Ca2SSe (R-3m), +1.5% biaxial strain in the (0001) plane, other dimensions held | HSE06 | calculated minimum direct energy gap 4.076 eV
InGa4P2As3 (R3m) | DD-r²SCANH | calculated minimum direct energy gap 1.455 eV
AgYTe₂ (R3m) | HSE06 | calculated minimum direct energy gap 1.574 eV | directionally averaged hole effective mass (harmonic mean) 0.383 m_0
2H-SnS₂, +2.4% shear strain between [0001] and [11-20] | HSE06+D3(BJ) | calculated minimum direct energy gap 2.765 eV [experiment: unstrained SnS2 (CdI2 type (C6), P-3m1): smallest direct gap 2.88 eV (direct transition, optical absorption)]
Ga₂AlAs₃ (P3m1) | PBEsol | calculated minimum direct energy gap 0.711 eV
SnO₂ (Ama2) | r2SCAN | calculated minimum direct energy gap 2.917 eV [experiment: SnO2 (P42/mnm): band gap 3.6 eV (n-type)]
PbHfO3 (R3m), -0.75% biaxial strain in the (0001) plane | LDA (VWN) | calculated minimum direct energy gap 2.992 eV [experiment: unstrained PbHfO3 (perovskite, Pbam): band gap 3.4 eV (optical measurement)]
ordered Mg₀.₄Hg₀.₂Zn₀.₄S (R3m), on the lattice of Mg2HgZn2Se5 | PBEsol | calculated minimum direct energy gap 0.739 eV